According to HSE06, MgAgAs-type LuNiSb has a theoretical smallest valence-to-conduction band separation at the same k-point of 1.49 eV, a bandgap calculated with spin–orbit coupling (SOC) of 0.31 eV and a theoretical minimum direct band gap with spin-orbit coupling of 1.36 eV.

At the HSE06 level, NiCr2GeO6 [R3] shows a theoretical smallest valence-to-conduction band separation at the same k-point of 4.42 eV.

At the HSE06 level, IrBrCl2 [Cm] shows a theoretical smallest valence-to-conduction band separation at the same k-point of 3.19 eV, a bandgap calculated with spin–orbit coupling (SOC) of 3.00 eV and a theoretical minimum direct band gap with spin-orbit coupling of 3.11 eV.

According to HSE06, Ba5Mn5O14 [Ama2] has a theoretical smallest valence-to-conduction band separation at the same k-point of 2.91 eV.

According to r2SCAN+rVV10, C8H9BrOS [P-1] has a theoretical smallest valence-to-conduction band separation at the same k-point of 3.40 eV.

At the HSE06 level, C6H11ClNO2Rh [P-1] shows a theoretical smallest valence-to-conduction band separation at the same k-point of 4.18 eV and a bandgap calculated with spin–orbit coupling (SOC) of 4.16 eV.

According to HSE06, 1T-Sc2CCl2 has a theoretical smallest valence-to-conduction band separation at the same k-point of 2.01 eV and a bandgap calculated with spin–orbit coupling (SOC) of 1.62 eV.

According to HSE06, RbInH2 [Cmcm] has a theoretical smallest valence-to-conduction band separation at the same k-point of 1.52 eV and a bandgap calculated with spin–orbit coupling (SOC) of 1.49 eV.

According to HSE06, Bi5Ti2O12 [C2/m] has a theoretical smallest valence-to-conduction band separation at the same k-point of 1.06 eV.

At the HSE06 level, V5Se8 [C2/m] shows a theoretical smallest valence-to-conduction band separation at the same k-point of 0.66 eV.

According to HSE06, Rb2PbZn2Se4 [C2/m] has a theoretical smallest valence-to-conduction band separation at the same k-point of 2.24 eV, a bandgap calculated with spin–orbit coupling (SOC) of 1.82 eV and a theoretical minimum direct band gap with spin-orbit coupling of 2.02 eV.

At the HSE06 level, KHgPS4 [P2_1/m] shows a theoretical smallest valence-to-conduction band separation at the same k-point of 2.47 eV, a bandgap calculated with spin–orbit coupling (SOC) of 2.36 eV and a theoretical minimum direct band gap with spin-orbit coupling of 2.46 eV.

According to r²SCAN, Mg2ScTaN4 [P2/m] has a theoretical smallest valence-to-conduction band separation at the same k-point of 0.79 eV and a bandgap calculated with spin–orbit coupling (SOC) of 0.79 eV.

According to HSE06, Ag2ZnSiS4 [Pmn2_1] has a theoretical smallest valence-to-conduction band separation at the same k-point of 2.54 eV and a bandgap calculated with spin–orbit coupling (SOC) of 2.54 eV. Experiment gives Ag2ZnSiS4 (Pc) an optical gap of 3.28 eV (at an unstated temperature, by diffuse reflectance spectroscopy). Experiment gives Ag2ZnSiS4 (monoclinic, Pc) a band gap of 3.28 eV (direct).

At the HSE06 level, RbPb3Br7 [C2/m] shows a theoretical smallest valence-to-conduction band separation at the same k-point of 3.46 eV, a bandgap calculated with spin–orbit coupling (SOC) of 2.84 eV and a theoretical minimum direct band gap with spin-orbit coupling of 2.88 eV.

According to HSE06, Nd2As4O9 [P-1] (remark: 4f levels left out) has a theoretical smallest valence-to-conduction band separation at the same k-point of 4.62 eV.

At the HSE06 level, Mn2Cm2O7 [Fd-3m] shows a theoretical smallest valence-to-conduction band separation at the same k-point of 0.82 eV.

According to r2SCAN+rVV10, BaCeAgS3 [Cmcm] has a theoretical smallest valence-to-conduction band separation at the same k-point of 0.68 eV.

According to HSE06, C10H8Br2N2Pd [C2/c] has a theoretical smallest valence-to-conduction band separation at the same k-point of 3.07 eV and a bandgap calculated with spin–orbit coupling (SOC) of 3.03 eV.

According to r²SCAN, ordered Li2Se0.5S0.5 [I4_1/amd] has a theoretical smallest valence-to-conduction band separation at the same k-point of 3.62 eV.

According to HSE06, N2TeSe2 [C2/m] has a theoretical smallest valence-to-conduction band separation at the same k-point of 1.50 eV, a bandgap calculated with spin–orbit coupling (SOC) of 0.77 eV and a theoretical minimum direct band gap with spin-orbit coupling of 1.35 eV.

At the HSE06 level, Tl3CrF6 [P2_1/c] shows a theoretical smallest valence-to-conduction band separation at the same k-point of 4.58 eV and a bandgap calculated with spin–orbit coupling (SOC) of 4.28 eV.

At the HSE06 level, Mn2SnS4 [Imma] shows a theoretical smallest valence-to-conduction band separation at the same k-point of 0.55 eV.

At the HSE06 level, Ra2PCl [R-3m] shows a theoretical smallest valence-to-conduction band separation at the same k-point of 1.89 eV, a bandgap calculated with spin–orbit coupling (SOC) of 1.75 eV and a theoretical minimum direct band gap with spin-orbit coupling of 1.75 eV.